hybrid DFT (HSE06) run on monoclinic PaMnSeS₂ (P2₁/m) finished: theoretical band gap = 1.04 eV
hybrid DFT (HSE06) run on Na2HgGeS4 (I-4) finished: theoretical band gap = 2.94 eV
DFT (r2SCAN) run on MnAu6Ge (I4/mmm) finished: theoretical band gap = 0.00 eV
DFT (r2SCAN) run on cubic Ir₂Nd (Fd3̄m) (remark: 4f levels left out) finished: theoretical band gap = 0.00 eV
hybrid DFT (HSE06) run on tetragonal PtSc₂Ge₂ (P4/mbm) finished: theoretical band gap = 0.00 eV
hybrid DFT (HSE06) run on monoclinic Ni₂TaSe₂S (P2₁/m) finished: theoretical band gap = 0.00 eV
hybrid DFT (HSE06) run on tetragonal holmium oxychloride (HoOCl) (P4/nmm) (remark: 4f levels left out) finished: theoretical band gap = 6.58 eV
hybrid DFT (HSE06) run on tetragonal EuCs₂At₄ (I4/mmm) finished: theoretical band gap = 2.99 eV
DFT (r2SCAN) run on orthorhombic Ga₃Pd₂Mg₃ (Cmcm) finished: theoretical band gap = 0.00 eV
GW (G0W0@r2SCAN) run on weberite-type TaDy₃O₇ (C222₁) (remark: 4f levels left out) finished: theoretical band gap = 5.74 eV
DFT (r2SCAN) run on monoclinic InPtBa₄ (P2₁/m) finished: theoretical band gap = 0.00 eV
hybrid DFT (HSE06) run on α-zinc orthovanadate finished: theoretical band gap = 4.33 eV; vs measured: band gap 2.96 eV (powder, UV-vis absorption edge with integrating sphere)
hybrid DFT (HSE06) run on tetragonal VMnLiF₆ (P4₂nm) finished: theoretical band gap = 3.59 eV
hybrid DFT (HSE06) run on SrSn3Cl8 (Pm-3m) finished: theoretical band gap = 3.47 eV
hybrid DFT (HSE06) run on hexagonal Sn₃Pt₂RhLa₃ (P6̄2m) finished: theoretical band gap = 0.00 eV
DFT (r2SCAN) run on BiTiTaO6 (P-31c) finished: theoretical band gap = 2.12 eV
hybrid DFT (HSE06) run on tetragonal CuAgTl₂I₄ (I4̄2m) finished: theoretical band gap = 1.80 eV
hybrid DFT (HSE06) run on monoclinic PaCa₂Rb₃O₆ (C2/m) finished: theoretical band gap = 5.30 eV
DFT (r2SCAN) run on monoclinic TlRb₃O₃ (C2/m) finished: theoretical band gap = 1.86 eV
hybrid DFT (HSE06) run on orthorhombic InAsO₃ (Pnma) finished: theoretical band gap = 3.33 eV
hybrid DFT (HSE06) run on monoclinic HgLaO₂Br (P2₁/m) finished: theoretical band gap = 3.87 eV
DFT (r2SCAN) run on monoclinic Pd₆Ni₂Cr (C2/m) finished: theoretical band gap = 0.00 eV
hybrid DFT (HSE06) run on Ag2Mg(SeO3)2 (C2/m) finished: theoretical band gap = 3.63 eV
hybrid DFT (HSE06) run on hexagonal niobium diselenide (NbSe₂) (P6₃mc) finished: theoretical band gap = 0.00 eV; vs measured: NbSe2 (2H, P63/mmc): band gap 0 eV (a metal, no gap)